{"compound": "cubic CsCdCl3", "space_group": "Pm-3m", "experimental value": "CsCdCl3 (P63/mmc): optical gap = 4.75 eV (optical absorption)", "method": "LAK", "computed minimum direct band gap [eV]": 3.273}
{"compound": "rhombohedral CsLi₂AsBr₆", "space_group": "R3̄", "method": "PET-OMat-S (machine-learned potential)", "E_form [eV/atom]": -1.31}
{"compound": "alpha-cristobalite silicon(IV) oxide", "space_group": "P4₁2₁2", "experimental value": "SiO2 (phase not stated): band gap = 8.8 eV", "method": "r2SCANh", "computed band gap [eV]": 7.13}
{"compound": "monoclinic CaGe₄O₉", "space_group": "C2", "system": "biaxially strained by +1% in the (010) plane, cell otherwise fixed", "method": "r²SCAN", "total (electronic + ionic) dielectric constant": 11.8}
{"compound": "monoclinic In₂Sb₂TeSe₅", "space_group": "Pm", "method": "r2SCAN+D3(BJ)", "mean atomic volume [Å^3/atom]": 27.4}
{"compound": "tetragonal In₂GaAl₂As₅", "space_group": "I4̄m2", "method": "optB88-vdW", "computed minimum direct band gap [eV]": 0.552}
{"compound": "Sn3GeO8", "space_group": "Cmmm", "method": "BLYP", "computed band gap [eV]": 0.31}
{"compound": "trigonal AlAsSiSe", "space_group": "P3m1", "system": "uniaxial strain ε = +2% along [112̄0]", "method": "LDA", "E(ε) − E(0) [meV per atom]": 2.791, "σ (uniaxial, tension positive) [GPa]": 1.916}
{"compound": "rhombohedral In₂Al₅Sb₇", "space_group": "R3m", "method": "GAM", "E_form [eV/atom]": 0.27}
{"compound": "tetragonal TaRh₂Zn", "space_group": "I4/mmm", "method": "PET-OMat-S (machine-learned potential)", "bulk modulus B [GPa]": 212}
{"compound": "monoclinic RbTaSCl₄", "space_group": "C2", "system": "biaxially strained by +2% in the (010) plane", "method": "PBEsol", "wavenumber of the lowest-lying optical phonon at the Brillouin zone centre (negative if imaginary) [cm-1]": 24.36, "mean electronic dielectric constant ε∞": 3.709, "directionally averaged long-wavelength refractive index": 1.926}
{"compound": "CrIr2", "space_group": "C2/m", "method": "MACE-MPA-0 (machine-learned potential)", "bulk modulus B [GPa]": 306}
{"compound": "AuPS2", "space_group": "Cm", "method": "r2SCAN+D3(BJ)", "remark": "without LO-TO splitting", "highest optical phonon frequency at Γ [cm-1]": 677}
{"compound": "tetragonal Na₂BaSrP₂", "space_group": "P4̄m2", "method": "PET-OMAD-S (machine-learned potential)", "wavenumber of the lowest-lying optical phonon at the Brillouin zone centre (negative if imaginary) [cm-1]": 59.85}
{"compound": "hexagonal Y₂NS", "space_group": "P6₃/mmc", "method": "LDA", "mean atomic volume [Å^3/atom]": 16.9}
{"compound": "monoclinic InGa₃AlP₅", "space_group": "Cm", "method": "PBEsol", "hole effective mass (harmonic mean over directions) [m_0]": 0.386, "shear modulus (VRH average) [GPa]": 46.19, "Hill-averaged Young's modulus [GPa]": 116.4, "highest phonon frequency at q = 0 for the cell used in the calculation [cm-1]": 433.0, "ΔH_mix relative to Ga₄AlP₅ (Imm2) and In₄AlP₅ (Imm2) [meV per atom]": 9.914, "Poisson's ratio νH in the Hill approximation": 0.260}
{"compound": "rhombohedral Pb₃SnO₆", "space_group": "R3̄", "system": "under 6 GPa pressure", "method": "r²SCAN", "remark": "without LO-TO splitting", "highest optical phonon frequency at Γ [cm-1]": 719}
{"compound": "AgAsCO", "space_group": "P21/m", "method": "rVV10", "lattice parameter a [Å]": 4.661, "lattice parameter b [Å]": 5.878, "cell parameter along the c axis [Å]": 6.337, "crystal density [g/cm³]": 4.118, "mean nearest-neighbour (NN) spacing [Å]": 1.693, "β (conventional cell) [degrees]": 101.7}
{"compound": "trigonal SrSn₂Te₃", "space_group": "P3̄m1", "system": "lattice fixed to that of CaSn₂Te₃", "method": "r²SCAN", "mean nearest-neighbour (NN) spacing [Å]": 3.183, "mean bond length between the Sr site and its 6 nearest neighbours [Å]": 3.275}
{"compound": "rhombohedral Ba₂LaTaO₆", "space_group": "R3̄", "system": "uniaxial strain ε = +1.6% along [11̄00]", "method": "PBEsol", "remark": "doubtful: the cells may differ in a second way, such as a distortion that only some of them made, so their differences needn't come from the stated change", "wavenumber of the lowest-lying optical phonon at the Brillouin zone centre (negative if imaginary) [cm-1]": 72.19}
{"compound": "tetragonal WTa₂Al", "space_group": "P4₂/mmc", "method": "HSE06", "computed band gap [eV]": 0.00}
{"compound": "zinc-blende AlP", "space_group": "F-43m", "system": "+1.5% shear strain between [110] and [001]", "experimental value": "unstrained AlP (F-43m): band gap = 2.45 eV (300 K, indirect absorption edge)", "method": "HSE06", "computed band gap [eV]": 2.24}
{"compound": "tetragonal Ti₃TaIn₂", "space_group": "P4/mmm", "method": "PET-MAD-S 1.6 (machine-learned potential)", "wavenumber of the lowest-lying optical phonon at the Brillouin zone centre (negative if imaginary) [cm-1]": 80.73}
{"compound": "trigonal Ru₃Si₂", "space_group": "P3̄m1", "method": "r²SCAN", "average DOS within approximately ±0.2 eV of the Fermi level [states/eV per atom]": 0.999, "Drude plasma energy ħω_p averaged over directions [eV]": 6.242, "in-plane Drude plasma frequency [eV]": 6.582, "Drude ħω_p (c-axis component) [eV]": 5.501, "direction-averaged ρλ [10⁻¹⁶ Ω m²]": 6.252, "basal-plane ρλ [10⁻¹⁶ Ω m²]": 5.765}